DFT results

Crystal  Space group  Case  experimental value  Theory  Remark  Result
cubic VN  -  -  shear modulus 142 GPa (NaCl type), Young's modulus 357 GPa (NaCl type); VN (Fm-3m): C12 135 GPa (film, line-focus acoustic microscopy); VN (cubic, Fm-3m): C11 530 GPa (epitaxial single-crystal film on MgO(001), 1.2 um thick, SAW velocity directional variation)  PBEsol  -  electronic DOS in a window of about ±0.2 eV centered on the Fermi energy 0.859 states/eV per atom; mean carrier speed at the Fermi energy 4.358 10⁵ m/s; G_Hill 171.4 GPa; E_VRH 440.9 GPa; elastic stiffness coefficient c11 688.1 GPa; elastic stiffness coefficient c12 170.4 GPa
Ta2NbN3  P-6m2  -1.6% uniaxial strain along [1-100]  -  PBE  -  electronic DOS in a window of about ±0.2 eV centered on the Fermi energy 0.051 states/eV per atom; E_strain 4.821 meV/atom; uniaxial stress (tension positive) -8.883 GPa
rock-salt HfN  Fm-3m  -  shear modulus 202 GPa (cubic), Young's modulus 420 GPa (ceramic, 298 K, 5% porosity), C11 679 GPa (rock salt), C12 119 GPa (rock salt)  MS2  -  electronic DOS in a window of about ±0.2 eV centered on the Fermi energy 0.296 states/eV per atom; mean carrier speed at the Fermi energy 11.14 10⁵ m/s; G_Hill 168.1 GPa; E_VRH 423.7 GPa; elastic stiffness coefficient c11 646.9 GPa; elastic stiffness coefficient c12 118.6 GPa
fcc Au  -  -  shear modulus 27 GPa (fcc), Young's modulus 79 GPa (fcc), C11 189 GPa (fcc), C12 162.98 GPa (single crystal, 296.5 K)  revPBE  -  electronic DOS in a window of about ±0.2 eV centered on the Fermi energy 0.294 states/eV per atom; mean carrier speed at the Fermi energy 13.26 10⁵ m/s; G_Hill 16.61 GPa; E_VRH 47.73 GPa; elastic stiffness coefficient c11 139.6 GPa; elastic stiffness coefficient c12 119.7 GPa
NbSeTe  P63mc  -  -  PBE+SOC  -  electronic DOS in a window of about ±0.2 eV centered on the Fermi energy 0.992 states/eV per atom
MnWPAs  P3m1  -  -  PBE  not the ground state  electronic DOS in a window of about ±0.2 eV centered on the Fermi energy 0.563 states/eV per atom; mean carrier speed at the Fermi energy 3.475 10⁵ m/s; DOS spin polarization near E_F 1.56 %; highest spin moment of any atom 1.882 μ_B
RuZrTiN3  P3m1  on the lattice of HfZrTiN3  -  PBEsol  -  electronic DOS in a window of about ±0.2 eV centered on the Fermi energy 0.487 states/eV per atom
InAlO3  R3m  -  -  PBE  doubtful  electronic DOS in a window of about ±0.2 eV centered on the Fermi energy 0.134 states/eV per atom
ordered W0.5Mo0.5N  Pmm2  +1% biaxial strain in the (010) plane, other dimensions held  -  LDA  -  electronic DOS in a window of about ±0.2 eV centered on the Fermi energy 0.512 states/eV per atom; mean carrier speed at the Fermi energy 5.583 10⁵ m/s; E_strain 4.673 meV/atom; direction-averaged in-plane stress σ_ip (positive for tension) 8.513 GPa
CrMnSb2  Pnnm  on the lattice of CrMnAs2  -  PBEsol  -  electronic DOS in a window of about ±0.2 eV centered on the Fermi energy 0.739 states/eV per atom; DOS spin polarization near E_F -21.34 %; highest spin moment of any atom 1.862 μ_B
VNbC2  R-3m  on the lattice of TaNbC2  -  PBE  -  electronic DOS in a window of about ±0.2 eV centered on the Fermi energy 0.532 states/eV per atom; mean carrier speed at the Fermi energy 4.147 10⁵ m/s
BiRuO3  R3c  at 5 GPa  -  AM05  -  electronic DOS in a window of about ±0.2 eV centered on the Fermi energy 0.578 states/eV per atom
hcp Cu  -  -  -  LDA  -  electronic DOS in a window of about ±0.2 eV centered on the Fermi energy 0.311 states/eV per atom; mean carrier speed at the Fermi energy 10.17 10⁵ m/s
HfWO4  P4/mmm  -  -  PW91  -  electronic DOS in a window of about ±0.2 eV centered on the Fermi energy 0.767 states/eV per atom
tetragonal ZrAl3  -  -  -  revTPSS  -  electronic DOS in a window of about ±0.2 eV centered on the Fermi energy 0.271 states/eV per atom
Ni3Al4  C2/m  +0.5% uniaxial strain along [010]  -  LDA  -  electronic DOS in a window of about ±0.2 eV centered on the Fermi energy 0.485 states/eV per atom; E_strain 0.100 meV/atom; uniaxial stress (tension positive) 0.578 GPa